Computed values

C14 YOs2 (+2.4% biaxial strain in the (0001) plane) was studied in r2SCAN+rVV10, where its calculated band gap equals 0.00 eV. In the lab, unstrained YOs2 (P63/mmc) shows a band gap of 0 eV (a metal, no gap).
Within PBEsol, HfTa2VO8 (C222) (at 3 GPa) is found to have a magnetic moment of 0.21 μB/atom.
Ba3SrGe2O6 (P-3m1) (-2% biaxial strain in the (10-10) plane) was studied in rSCAN, where its calculated band gap equals 2.60 eV.
RbK2Tl3I6 (C2/m) was studied in r2SCAN, where its hole mass (harmonic mean over directions) equals 1.179 m_e.
Within r2SCAN, FePb2TaO6 (I4/m) (remark: not the ground state) is found to have a magnetic moment of 0.50 μB/atom.
VNi5 (Cmmm) (+3% uniaxial strain along [001]) was studied in MGGAC, where its density of states within about 0.2 eV of the Fermi level equals 1.023 states/eV per atom.
Within SevenNet-0 (machine-learned potential), ordered Mg0.8Hg0.2O (C2/m) is found to have a formation energy of -2.16 eV/atom.
Within WC, Na2AuGaF6 (C2/m) is found to have a calculated band gap of 2.86 eV.
InGe (F-43m) was studied in r2SCAN, where its density of states within about 0.2 eV of the Fermi level equals 0.663 states/eV per atom, its mean Fermi velocity equals 7.125 10⁵ m/s, its elastic constant C11 equals 43.75 GPa, its elastic constant C12 equals 47.64 GPa and its elastic constant C44 equals 0.95 GPa.
ScZrNi4Al2 (P-6m2) was studied in HSEsol, where its bulk modulus equals 151 GPa.
MgAl2ZrO6 (P-3m1) was studied in rSCAN, where its calculated band gap equals 2.22 eV.
MnBi2O6 (P-31m) (on the lattice of MgBi2O6) was studied in r2SCAN (remark: doubtful: the cell's symmetry or starting geometry may have kept it from a lower structure), where its largest spin moment on one atom equals 2.990 μB.
CrV2MoN4 (P-3m1) (+1% biaxial strain in the (0001) plane) was studied in PBEsol, where its volume equals 8.7 Å³/atom.
Cd4Mn6TeS3Se6 (Pm) was studied in PBEsol+DMFT, where its largest lasting moment of a d shell in the paramagnet equals 4.800 μB and its largest instantaneous moment of a d shell equals 4.821 μB.
Within HSE06, FrNa2LiCu2P2 (C2/m) (at 3 GPa) is found to have a calculated band gap of 1.03 eV.
Within MACE-MPA-0 (machine-learned potential), MgCdGe2P3As (P1) is found to have a shear modulus (Hill average) of 22.24 GPa, a Young's modulus (Hill average) of 59.94 GPa, a Poisson's ratio (Hill average) of 0.347, a longitudinal speed of sound in a polycrystal of 4.884 km/s, a transverse speed of sound in a polycrystal of 2.361 km/s and an elastic Debye temperature of 276.2 K.
Fe4PtNi (P6/mmm) was studied in PBEsol+SOC, where its magnetic moment equals 1.38 μB/atom.
Li2GeF6 (P321) was studied in PBEsol (remark: without LO-TO splitting), where its highest zone-center phonon equals 623 cm-1.
Pt2SSeTe2 (R3m) was studied in r2SCAN, where its density of states within about 0.2 eV of the Fermi level equals 0.417 states/eV per atom.
Hf3SnSe7Te (P3m1) (+2.4% biaxial strain in the (0001) plane) was studied in SG4 (remark: doubtful: the average over energy may be far from the value at the Fermi level itself, and can even change the other way), where its density of states within about 0.4 eV of the Fermi level equals 0.155 states/eV per atom.
C8H8OSe2 (P-1) (at 1 GPa) was studied in rVV10, where its calculated smallest direct gap equals 1.760 eV.
Within PBEsol, Nb4P5 (I4/m) (-0.5% biaxial strain in the (001) plane) is found to have a calculated band gap of 0.00 eV.
Ba2MgBi2 (Cmc21) (-1.6% uniaxial strain along [010]) was studied in r2SCAN, where its lattice constant a equals 5.019 Å, its lattice constant b equals 18.43 Å, its lattice constant c equals 8.699 Å, its density equals 5.917 g/cm³, its mean distance to the nearest neighbour equals 3.193 Å and its shortest distance from Mg to its first shell of neighbours equals 2.956 Å.
Within HSE06, W7Ni (Im-3m) is found to have a formation energy of 0.16 eV/atom.